Within r²SCAN, InGa6P7 [R3m] is found to have an atomic volume of 21.0 Å³ per atom.
Within PBEsol+DMFT, Hf2RhZn [No. 225] is found to have a largest paramagnetic-state d-shell local moment at long times of 0.091 μ_B, a largest instantaneous d-shell magnetic moment of 1.247 μ_B and an effective mass enhancement of 1.037.
Pd7Cd [No. 225] (uniaxial strain ε = +1.2% along [110]) was studied in r²SCAN (remark: without LO-TO splitting), where its highest phonon wavenumber at q = 0 (without LO–TO splitting) equals 218 cm^-1.
Within HSE, AgCuMgSnTe4 [No. 82] (+2% strain along the [001] axis, no transverse cell relaxation) is found to have a theoretical electronic band gap of 0.84 eV.
Experiment gives Cu3N (Pm-3m) a volume of 13.87 Å³/atom (diffraction). Within GGA-PBEsol, copper nitride (Cu3N) [No. 182] is found to have an atomic volume of 10.6 Å³ per atom.
Within optB88-vdW, Al2B3As3Sb2 [No. 44] is found to have a DOS within ~0.2 eV of E_F of 0.073 states/eV per atom.
FePdP [No. 129] was studied in r²SCAN, where its magnetic moment per atom equals 0.31 μ_B/atom.
Within optB88-vdW, ordered V3Mo0.5W1.5 [No. 38] (constrained to the Nb6MoW3 lattice) is found to have a theoretical electronic band gap of 0.00 eV.
TiMo3C2N2 [No. 139] was studied in r²SCAN, where its theoretical density equals 7.983 g/cc, its mean nearest-neighbor separation equals 2.146 angstrom, its a equals 4.310 angstrom, its c equals 8.683 angstrom and its mean distance between the molybdenum site and the 6 closest atoms equals 2.165 angstrom.
Within PBEsol+SOC, CoNiCu10 [C2/m] is found to have a magnetic moment per atom of 0.11 μ_B/atom.
Within HSE, lutetium niobate (LuNbO4) [No. 216] is found to have an atomic volume of 30.8 Å³ per atom.
Within PET-OMAD-S (machine-learned potential), Sr3Ag2Mg2P4 [No. 164] (ε_biax = -1% in the (10-10) plane) (remark: without LO-TO splitting) is found to have a highest phonon wavenumber at q = 0 (without LO–TO splitting) of 328 cm^-1.
V7Cr [No. 115] was studied in GGA-PBEsol, where its DOS within ~0.4 eV of E_F equals 1.323 states/eV per atom, its arithmetic mean of the Voigt and Reuss shear moduli equals 27.36 GPa, its isotropic Young's modulus in the Voigt–Reuss–Hill (VRH) scheme equals 78.55 GPa, its highest zone-center phonon frequency of the computed cell equals 316.7 cm^-1, its enthalpy of mixing ΔH_mix with respect to pure Pm-3n chromium and Pm-3n vanadium equals 0.940 meV per atom and its ν_VRH equals 0.436.
In4GaAsSb4 [No. 160] (under 6 GPa) was studied in DFT-LDA, where its DOS within ~0.2 eV of E_F equals 0.039 states/eV per atom.
Mg4Cd2TeSe5 [P1] (-1% uniaxial strain along [001]) was studied in GGA-PBEsol, where its energy relative to the unstrained structure equals 0.355 meV per atom and its uniaxial normal stress (compression negative) equals -0.406 GPa.
Within r2SCAN+SOC, Sn3Si4C3 [No. 160] is found to have a DOS within ~0.2 eV of E_F of 0.164 states/eV per atom.
Within HSE, Sr2Na2AsPO8 [Amm2] is found to have a theoretical min. direct gap of 5.518 eV.
Hf2SnN MAX phase was studied in r²SCAN, where its heat of formation equals -1.09 eV per atom.
LaNi [Cmcm] was studied in r2SCAN+rVV10, where its DOS within ~0.2 eV of E_F equals 0.806 states/eV per atom and its average Fermi velocity equals 4.127 10⁵ m/s.
Within HSE, La2RuLi3 [No. 166] (remark: doubtful: it includes the strain energy of another functional's geometry) is found to have a heat of formation of -0.02 eV per atom.
ordered In0.75Ga0.25Te [No. 63] was studied in mBEEF (remark: doubtful: it includes the strain energy of another functional's geometry), where its heat of formation equals -0.29 eV per atom.
Within PBEsol+SOC, Pt3Ni2Au [No. 123] (under 5 GPa) is found to have a DOS within ~0.2 eV of E_F of 1.320 states/eV per atom, a maximum atom-resolved spin moment of 0.549 μ_B and a largest single-atom μ_orb (magnitude) of 0.067 μ_B.
Within HSE, lithium zinc phosphide (LiZnP) [No. 216] (ε_biax = -3% in the (111) plane) is found to have a theoretical min. direct gap of 2.560 eV.
lithium azide (LiN3) [No. 12] was studied in HSE, where its atomic volume equals 11.0 Å³ per atom.
In the lab, BaTiO3 (R3m) shows a volume of 12.83 Å³/atom (diffraction). Within GGA-PBEsol, rhombohedral barium titanate is found to have an atomic volume of 12.7 Å³ per atom.
Ca2Li2SeTeF2 [No. 99] was studied in DFT-LDA, where its electron effective mass equals 0.37 mₑ.
Sr3Se2Te [No. 164] was studied in DFT-LDA (remark: without LO-TO splitting), where its highest phonon wavenumber at q = 0 (without LO–TO splitting) equals 180 cm^-1.
Within HSE06+D3(BJ), 2H-tantalum disulfide (ε_biax = -3% in the (0001) plane) is found to have a lowest Γ-point phonon frequency excluding acoustic modes (imaginary reported as negative) of 36.59 cm^-1.
RhCo4 [No. 87] was studied in HSE03, where its atomic volume equals 12.1 Å³ per atom.
Ba3P2Se8 [No. 166] was studied in GGA-PBEsol (remark: doubtful: the gap is so narrow that the bands may be inverted), where its hole effective mass (harmonic mean over directions) equals 0.454 mₑ.
Experimentally, ScB2 (P6/mmm) has a = 3.148, c = 3.515 Å (298 K) and a density of 3.65 g/cm³. AlB2-type scandium diboride [No. 191] was studied in GGA-PBEsol, where its a equals 3.127 angstrom, its c equals 3.483 angstrom, its theoretical density equals 3.749 g/cc and its mean nearest-neighbor separation equals 2.039 angstrom.
Within PET-OMAD-S (machine-learned potential), Ag2CdGeS2Se2 [No. 42] is found to have a heat of formation of -0.30 eV per atom.